First-principles data

KYS2 in P63/mmc was studied in CHGNet 0.3.0 (machine-learned potential), where its average volume per atom equals 26.5 Å3/atom. Experiment gives KYS2 (R-3m) a volume of 25.54 Å³/atom (293 K, diffraction).